Simulation summary

| crystal | symmetry | theory | remark | average volume per atom [Å³/atom] | measured |
|---|---|---|---|---|---|
| tetragonal RuCu4Al2 | I4mm | DFT-PBEsol | - | 12.8 | - |
| TaNbPt6 | Pmm2 | DFT-PBEsol | - | 15.4 | - |
| tetragonal CaCu2GeS4 | I-42m | DFT-PBEsol | - | 20.0 | - |
| tetragonal NiSe2 | I4_1/amd | DFT-PBEsol | - | 19.1 | NiSe2 (Pa-3): volume 17.65 Å³/atom (diffraction) |
| ZnO | R3m | DFT-r2SCAN | - | 11.8 | ZnO (P63mc): volume 11.90 Å³/atom (293 K, diffraction) |
| monoclinic Pb2Sn2SeTe3 | C2/m | DFT-r2SCAN | - | 32.2 | - |
| orthorhombic ScNiSi | Imma | DFT-HSE06 | - | 14.0 | ScNiSi (Pnma): volume 14.81 Å³/atom (diffraction) |
| tetragonal LaRhPdGa2 | P4/nmm | PET-OMat-S (machine-learned potential) | - | 19.6 | - |
| tetragonal MgCdHg2S4 | I-42m | PET-OMAD-S (machine-learned potential) | - | 24.4 | - |
| orthorhombic ScTiIr | Pnma | MACE-MPA-0 (machine-learned potential) | - | 18.2 | - |
| hexagonal VCo3Ni3 | P6_3/m | DFT-r2SCAN | doubtful | 10.8 | - |
| CaAu2GeS4 | I222 | DFT-PBEsol | - | 22.7 | - |